Simulation summary

Calculations on BiAlF6 [R-3, #148] (at a pressure of 4 GPa) with hybrid DFT (HSE06) yield an a of 5.020 Å, a unit-cell parameter c of 14.11 Å, a crystal density of 5.662 g cm⁻³, an average distance from each atom to its closest neighbor of 1.855 Å, a shortest center-to-vertex distance in the Bi coordination polyhedron of 2.264 Å and a maximum first-shell bond length around bismuth of 2.264 Å.

With DFT (r2SCAN), we obtain for MgCdZnSe3 [Cm, #8] an a of 7.229 Å, a b of 4.176 Å, a unit-cell parameter c of 10.58 Å, a crystal density of 4.687 g cm⁻³, an average distance from each atom to its closest neighbor of 2.531 Å and an average bond length from Se to its 4 closest atoms of 2.565 Å.

With DFT (r2SCAN), we obtain for ordered Cs0.2K0.8H [C2/m, #12] an a of 13.63 Å, a b of 4.090 Å, a unit-cell parameter c of 10.13 Å, a crystal density of 1.987 g cm⁻³, an average distance from each atom to its closest neighbor of 2.798 Å and an interaxial angle β in the conventional cell of 119.4 degrees.

Calculations on LiCu3TiTe4 [P-43m, #215] (+4.5% biaxial strain parallel to (111)) with DFT (r2SCAN) yield an a of 6.193 Å, a crystal density of 5.308 g cm⁻³, an average distance from each atom to its closest neighbor of 2.628 Å, a shortest center-to-vertex distance in the Cu coordination polyhedron of 2.615 Å, a maximum first-shell bond length around copper of 2.705 Å and a relative change in the (111) interplanar spacing of -3.989 %. Experimentally, unstrained LiCu3TiTe4 (P-43m) has a = 5.983 Å (single crystal, 293 K, single-crystal X-ray diffraction).

Calculations on SnSi2O6 [Ima2, #46] with DFT (r2SCAN) yield an a of 9.379 Å, a b of 4.995 Å, a unit-cell parameter c of 11.36 Å, a crystal density of 3.382 g cm⁻³ and an average distance from each atom to its closest neighbor of 1.648 Å.

With r²SCAN+rVV10, we obtain for 2H-MoTe2 [P6_3/mmc, #194] an a of 3.542 Å, a unit-cell parameter c of 14.18 Å, a crystal density of 7.568 g cm⁻³, an average distance from each atom to its closest neighbor of 2.721 Å and an average bond length from Mo to its 6 closest atoms of 2.721 Å. In the lab, MoTe2 (P63/mmc) shows a = 3.52, c = 13.91 Å (single crystal, 100 K, single-crystal X-ray diffraction) and a density of 7.78 g/cm³ (hexagonal, powder, theoretical density from lattice constants).

With DFT (PBEsol), we obtain for BaPdGe3 [Fmm2, #42] an a of 6.411 Å, a b of 6.420 Å, a unit-cell parameter c of 10.27 Å, a crystal density of 7.255 g cm⁻³, an average distance from each atom to its closest neighbor of 2.694 Å and an average bond length from Ba to its 17 closest atoms of 3.453 Å.

With DFT (r2SCAN), we obtain for Si2CGe [P6_3mc, #186] an a of 3.459 Å, a unit-cell parameter c of 11.76 Å, a crystal density of 3.838 g cm⁻³, an average distance from each atom to its closest neighbor of 2.041 Å, a shortest center-to-vertex distance in the Si coordination polyhedron of 1.917 Å and a maximum first-shell bond length around silicon of 2.069 Å.